Computed values

Q: What does DFT-PBEsol give for Pd2PtCoSi4 (Pm)?
A: The ΔHf is -0.67 eV per atom.

Q: What does DFT-PBE give for GePb4C (Cm)?
A: The DOS within ~0.2 eV of EF is 0.344 states/eV per atom.

Q: What does PBE+D3(BJ) give for MgCu2 (I4/mmm) (+3% uniaxial strain along [100])?
A: The cell volume per atom is 13.5 A^3/atom.
Experimentally, unstrained MgCu2 (Fd-3m) has a volume of 14.42 Å³/atom (diffraction).

Q: What does DFT-PBEsol give for a 2D sheet of lead(II) oxide (uniaxial ε = +1% along the shortest lattice translation)?
A: The electron affinity is 2.21 eV.

Task: estimate the DFT-PBE result for Al3NP2 (P3m1) (on the lattice of Ga3NP2) (remark: without LO-TO splitting).
Answer: highest optical phonon frequency at Γ 643 cm⁻¹

Task: estimate the DFT-PBEsol result for a 2D sheet of TaFeSe4 (ε = +3.6% along the shortest lattice translation, zero transverse strain).
Answer: WF 4.91 eV

Q: What does DFT-PBE give for beta-Si3N4 (P63/m) (-2% biaxial strain in the (10-10) plane)?
A: The hole effective mass (harmonic mean over directions) is 1.105 m₀, the ΔE vs. the undeformed cell is 12.95 meV atom⁻¹ and the mean biaxial stress (tension positive) is -9.838 GPa.

Q: What does DFT-PBEsol give for titanium dioxide (Fm-3m) (constrained to the ZrO2 lattice)?
A: The nearest-neighbor distance averaged over all atoms is 2.193 angstrom and the average nearest-neighbor distance at the 8-coordinate Ti site is 2.193 angstrom.

Q: What does rev-vdW-DF2 give for GeSb2STe3 (R3m)?
A: The cell volume per atom is 28.9 A^3/atom.

Task: estimate the DFT (r2SCAN) result for ZnCdMgO3 (P3m1).
Answer: calculated energy gap 0.89 eV

Task: estimate the DFT-PBEsol result for Sn8AuPd (C222) (ε = +1.6% along [010], all other strain components zero).
Answer: DOS within ~0.2 eV of EF 0.405 states/eV per atom, ΔE vs. the undeformed cell 1.815 meV atom⁻¹ and uniaxial normal stress (compression negative) 1.345 GPa

Q: What does DFT (r2SCAN) give for sodium ferrate (Cmcm) ((001) plane strained biaxially by -2.4%, remaining dimensions unchanged)?
A: The maximum atom-resolved spin moment is 1.295 μ_B.

Q: What does SevenNet-0 (machine-learned potential) give for ordered In1.5Al0.5O3 (R3) (+2% biaxial strain parallel to (10-10))?
A: The ΔE vs. the undeformed cell is 6.943 meV atom⁻¹ and the mean biaxial stress (tension positive) is 4.543 GPa.

Task: estimate the PBE+D3(BJ) result for CrO3 (Ama2) (-3.6% biaxial strain in the (001) plane) (remark: doubtful: the k-points may have missed a band edge, or a crossing of bands).
Answer: effective mass of electrons 5.14 m₀

Q: What does PET-OMat-S+D3(BJ) (machine-learned potential) give for α-aluminum fluoride (R-3c)?
A: The elastic tensor component C44 is 78.19 GPa, the νH is -0.020, the polycrystalline longitudinal elastic wave velocity vl is 6.219 km/s, the transverse wave speed cT in a polycrystalline solid is 4.440 km/s and the Debye characteristic temperature from elastic data is 642.7 K.

Q: What does hybrid DFT (HSE06) give for TaP4 (P4/mmm)?
A: The calculated energy gap is 0.00 eV.

Task: estimate the PET-OMat-S (machine-learned potential) result for ordered Si0.5Sn0.5 (P6_3mc).
Answer: total-energy difference E − E_Pm -21.81 meV atom⁻¹

Q: What does DFT-PBEsol give for MgZnGe2O6 (R3) (on the lattice of MgZnSn2O6)?
A: The effective mass of electrons is 0.22 m₀.

Task: estimate the PBE+U result for Ni2MgB2O6 (Pnnm).
Answer: maximum atom-resolved spin moment 1.800 μ_B

Task: estimate the DFT-PBE result for CaF2-type nickel disilicide (+1% strain applied along the [111] axis).
Answer: DOS within ~0.2 eV of EF 0.306 states/eV per atom, mean Fermi velocity ⟨vF⟩ 6.796 10⁵ m/s, ΔE vs. the undeformed cell 0.780 meV atom⁻¹ and uniaxial normal stress (compression negative) 1.917 GPa

Q: What does vdW-DF-cx give for a 2D sheet of indium monoselenide (-0.5% in-plane biaxial strain)?
A: The electron affinity is 4.39 eV.

Q: What does rev-vdW-DF2 give for MnSnN2 (P3m1) (+1.5% biaxial strain in the (0001) plane)?
A: The DOS within ~0.2 eV of EF is 0.437 states/eV per atom, the spin polarisation of the electronic states near the Fermi level is -2.03 %, the maximum atom-resolved spin moment is 2.370 μ_B, the ΔE vs. the undeformed cell is 4.909 meV atom⁻¹ and the mean biaxial stress (tension positive) is 3.614 GPa.

Q: What does PBE+D3(BJ) give for WMoO4 (P-6m2)?
A: The lowest Γ-point phonon frequency excluding acoustic modes (imaginary reported as negative) is 24.29 cm⁻¹.

Task: estimate the PBE+D3 result for GaAl2InO6 (R3) ((0001) plane strained biaxially by +3%, remaining dimensions unchanged).
Answer: calculated energy gap 2.29 eV

Q: What does DFT (r2SCAN) give for CuMgO2 (P-6m2)?
A: The total magnetic moment per atom is 0.13 μ_B/atom.

Task: estimate the PBE+D3(BJ) result for ordered Mg0.5Zn0.5Cl2 (C2/m) (+2.4% biaxial strain parallel to (100)) (remark: doubtful).
Answer: hole effective mass (harmonic mean over directions) 1.201 m₀

Q: What does WC give for cristobalite-type boron arsenate (I-4)?
A: The ΔHf is -1.70 eV per atom.

Q: What does DFT-PBEsol give for Zn3SeTe2 (P3m1)?
A: The density ρ is 5.639 g/cm^3, the nearest-neighbor distance averaged over all atoms is 2.531 angstrom, the unit-cell parameter a is 4.193 angstrom, the unit-cell parameter c is 20.51 angstrom and the average nearest-neighbor distance at the 4-coordinate Zn site is 2.568 angstrom.

Task: estimate the DFT-PBEsol result for PtMnAs (F-43m) (FM).
Answer: unit-cell parameter a 5.924 angstrom, density ρ 10.38 g/cm^3 and nearest-neighbor distance averaged over all atoms 2.565 angstrom

Task: estimate the DFT-PBE result for Cu (Fm-3m) (+3% biaxial strain in the (110) plane, other dimensions held) (remark: doubtful).
Answer: ΔE vs. the undeformed cell 18.55 meV atom⁻¹

Task: estimate the MACE-MPA-0 (machine-learned potential) result for Co2PBr (P-6m2) (remark: doubtful: it includes the strain energy of another functional's geometry).
Answer: ΔHf 0.13 eV per atom

Q: What does PBE+D3(BJ) give for gallium(II) sulfide (F-43m)?
A: The cell volume per atom is 24.7 A^3/atom.
Experiment gives GaS (P63/mmc) a volume of 21.57 Å³/atom (diffraction).